crystal, symmetry, case, theory, remark, result, lab value
GeSi₂, C2/c, -1.2% biaxial strain in the (001) plane, PBE, -, harmonic average of the effective mass of holes over crystal directions 0.207 mₑ; strain-induced change in total energy 3.973 meV per atom; average in-plane stress (tensile positive) -2.497 GPa, -
anatase (titanium(IV) oxide), -, +1.2% uniaxial strain along [001], GFN1-xTB (tight binding), -, strain-induced change in total energy 0.337 meV per atom; uniaxial tensile stress (negative in compression) 0.909 GPa, -
Ca₂WTeO₈, I-4, -, PBEsol, doubtful, harmonic average of the effective mass of holes over crystal directions 2.874 mₑ, -
wurtzite CdS, P63mc, -0.8% biaxial strain in the (0001) plane, Stillinger-Weber (force field), -, cell volume per atom 24.5 Å3/atom, unstrained CdS (P63mc): volume = 25.12 Å³/atom (diffraction)
L12 PaIr₃, -, -2.4% biaxial strain in the (001) plane, PBEsol, -, cell volume per atom 16.0 Å3/atom, unstrained PaIr3 (Pm-3m): volume = 16.57 Å³/atom (diffraction)
GeTi₂O₆, C2, -, MACE-MPA-0+D3(BJ) (machine-learned potential), -, frequency of the lowest Γ-point optical mode (negative values denote imaginary frequencies) 91.80 cm-1, -
AlGaB2N4, Amm2, +2% uniaxial strain along [001], r2SCAN, -, electron effective mass m* 0.48 mₑ, -
BiAlO3, R3m, "+2.4% biaxial strain in the (0001) plane, other dimensions held", revPBE, -, strain-induced change in total energy 12.99 meV per atom; average in-plane stress (tensile positive) 6.937 GPa, -
AlB3N2P2, Cm, -, revPBE+D3(BJ), -, calculated electronic band gap 0.00 eV, -
CdZrN₂, R-3m, -, vdW-DF-cx, -, ΔEf -0.87 eV atom⁻¹, -
ZrTi₂N₃, P-3m1, +1.5% uniaxial strain along [0001], PBE, -, cell length a 3.078 Å; unit-cell edge length c 7.679 Å; ρ 6.035 g/cc; average nearest-neighbor distance ⟨dNN⟩ 2.170 Å; distance from nitrogen to the closest atom in its first coordination shell 2.149 Å; longest N–X distance (X = first-shell neighbor) 2.268 Å, -
ordered InP₀.₆As₀.₄, I-4m2, +1% uniaxial strain along [100], PBE, -, unit-cell edge length c 30.05 Å; ρ 4.877 g/cc; average nearest-neighbor distance ⟨dNN⟩ 2.610 Å; distance from phosphorus to the closest atom in its first coordination shell 2.595 Å; longest P–X distance (X = first-shell neighbor) 2.605 Å; average transverse strain -0.264 %, -
ordered VS₁.₅Se₀.₅, -, "2D sheet, on the lattice of Mo2S3Se", PBEsol, -, average nearest-neighbor distance ⟨dNN⟩ 2.358 Å; thickness t measured between outermost atomic centres 3.136 Å; average distance from the V site to its 6 nearest neighbors 2.374 Å, -
PtAg3, Pm-3m, -, r2SCAN, -, mean density of states in a window of roughly ±0.2 eV centred on EF 0.286 states/eV per atom; average electron speed at the Fermi level 9.862 10⁵ m/s, -
ordered In₀.₇₅Ga₀.₂₅N, P6₃mc, -, SCAN, -, calculated lowest direct bandgap 0.222 eV, -
Li2TaNbO6, R-3, +1% uniaxial strain along [1-100], PBEsol, -, cell volume per atom 10.6 Å3/atom, -